Calculated properties

- L12 PtNi3 (Pm-3m): DFT-PBE (remark: without LO-TO splitting) maximum zone-center phonon frequency (no LO-TO splitting) 246 1/cm
- FeTaP₂I₂ (P-6m2): PBE+D3(BJ) formation enthalpy -0.1 eV atom⁻¹
- InAuO (indium gold oxide) (Cmme), under 6 GPa pressure: DFT-PBE maximum first-shell In–neighbour separation r_max 2.297 Å, relative volume change -13.34 %
- KNa₄CoO₄ (potassium sodium cobalt oxide) (Pmn2₁): PBE+U V/N 15 Å³/atom
- Se (P3121): PBE+D3(BJ) computed E_g (direct) 0.478 eV; vs observed: smallest direct gap 1.95 eV (at an unstated temperature)
- K₃NaLi₄S₄ (potassium sodium lithium sulfide) (P-43m): DFT-PBE computed bandgap 2.7 eV
- In₂AlBZrO₆ (R3m), lattice parameters set to Ag₂AlBZrO₆ values: DFT-PBE computed bandgap 1.7 eV
- TaSTe (R3m): PBE+D3(BJ) (remark: without LO-TO splitting) maximum zone-center phonon frequency (no LO-TO splitting) 338 1/cm
- AlBiO3 (R-3), +2.4% biaxial strain in the (0001) plane: MACE-MPA-0+D3(BJ) (machine-learned potential) V/N 14 Å³/atom
- CsRb₃Co₂O₄ (cesium rubidium cobalt oxide) (P-1): PBE+U V/N 24 Å³/atom
- MoB2 (P63/mmc): MACE-MPA-0 (machine-learned potential) K_0 339 GPa; vs observed: MoB2 (R-3m): bulk modulus 314 GPa (powder, synchrotron XRD in diamond anvil cell to 24.1 GPa)
- BiNbSe4 (Cmmm): MACE-MPA-0 (machine-learned potential) formation enthalpy -0.4 eV atom⁻¹
- SnHfS₂Te₂ (Pm): PBE+D3(BJ) V/N 27 Å³/atom
- zinc-blende SiGe: optB86b-vdW directionally averaged hole effective mass (harmonic mean) 0.143 m_0
- Pb₄SSe₃ (Pmm2), relaxed from Pm: GFN1-xTB (tight binding) energy relative to the Pmm2 phase 0.00 meV/atom
- MgRuO₃ (magnesium ruthenium oxide) (R-3): SevenNet-l3i5 (machine-learned potential) Hill-averaged shear modulus G_H 45.80 GPa, Young's modulus E in the Hill approximation 125.0 GPa, C11 210.7 GPa, C12 139.0 GPa, C13 122.9 GPa, C33 195.7 GPa
- CuSnO₂ (copper tin oxide) (P4mm), [001] axis strained by +4.5%, remaining dimensions unchanged: DFT (LDA) mean density of states in a window of roughly ±0.2 eV centred on E_F 0.429 states/eV per atom, avg. Fermi velocity v_F 3.247 10⁵ m/s
- L12 titanium trialuminide: DFT-PBEsol cell parameter a 3.949 Å, D_calc 3.473 g cm⁻³, mean NN distance 2.792 Å; vs observed: a = 3.972 Å (metastable L1_2, AuCu3 type, made by splat cooling); TiAl3 (I4/mmm): density 3.35 g/cm³
- PbCdSSe (R3m), +3% biaxial strain parallel to (0001), zero out-of-plane strain: r²SCAN+rVV10 mean NN distance 2.842 Å, distance from lead to the closest atom in its first coordination shell 3.007 Å, maximum first-shell Pb–neighbour separation r_max 3.183 Å
- Sb₂FeGaO₆ (R3), biaxial ε_∥ = -1.5%, (0001) plane: DFT-PBE strain along the (0001) plane normal 0.095 %
- calcium titanium oxide (CaTiO₃) (Pm-3m), lattice parameters set to PbTiO₃ values: DFT-PBE Hill-averaged shear modulus G_H 87.45 GPa, Young's modulus E in the Hill approximation 214.9 GPa, C11 247.7 GPa, C12 74.13 GPa, C44 87.89 GPa; vs observed: unstrained CaTiO3 (perovskite, Pnma): shear modulus 104 GPa
- Nd-Co-Sn compound NdCo₃Sn₆ (Pmmn): DFT-PBE (remark: 4f levels left out) computed band gap on the k-point mesh, which may exceed the true gap (0 if below 0.1 eV) 0.00 eV
- MnFe₇B₄ (manganese iron boride) (Cmm2), biaxial ε_∥ = +1.2%, (001) plane: MACE-MPA-0 (machine-learned potential) V/N 9 Å³/atom
- rorisite (CaFCl) (P4/nmm): r²SCAN+D3(BJ) computed E_g (direct) 6.256 eV
- zirconium oxide (ZrO₂) (P4₂/nmc), -1.6% strain applied along the [100] axis: rigid-ion Morse (force field) (remark: doubtful) strain-induced change in total energy 3.112 meV/atom, uniaxial stress σ (positive in tension) -5.715 GPa
- SnPtSe4 (P-3m1), +1% uniaxial strain along [11-20]: PBE+D3(BJ) mean density of states in a window of roughly ±0.2 eV centred on E_F 0.176 states/eV per atom, strain-induced change in total energy 0.677 meV/atom, uniaxial stress σ (positive in tension) 0.916 GPa
- TiN (P63/mmc): DFT-PBEsol (remark: doubtful) avg. Fermi velocity v_F 3.731 10⁵ m/s
- AuMnSb (gold manganese antimonide) (I-4m2): AM05 mean density of states in a window of roughly ±0.4 eV centred on E_F 0.264 states/eV per atom, max. atomic spin moment m_s 4.222 μ_B; vs observed: AuMnSb (F-43m): ordered moment 4.2 μB (for Mn)
- In2GaAlO6 (Cm), -0.5% biaxial strain in the (100) plane: DFT-PBE (remark: doubtful) directionally averaged hole effective mass (harmonic mean) 3.785 m_0
- NbOTe (Pmn2₁): DFT-PBEsol D_calc 7.429 g cm⁻³, mean NN distance 2.288 Å, cell parameter a 3.533 Å, unit cell dimension b 5.361 Å, c lattice constant 5.582 Å, average nearest-neighbor distance at the 3-coordinate Nb site 2.042 Å
- CdHgSe2 (R3m): DFT-PBE Hill-averaged shear modulus G_H 14.33 GPa, Young's modulus E in the Hill approximation 38.75 GPa, C11 67.85 GPa, C12 34.30 GPa, C13 29.50 GPa, C33 71.03 GPa
- MoPtNi (Imm2), +2% uniaxial strain along [001]: DFT-PBE mean density of states in a window of roughly ±0.2 eV centred on E_F 0.665 states/eV per atom, avg. Fermi velocity v_F 4.177 10⁵ m/s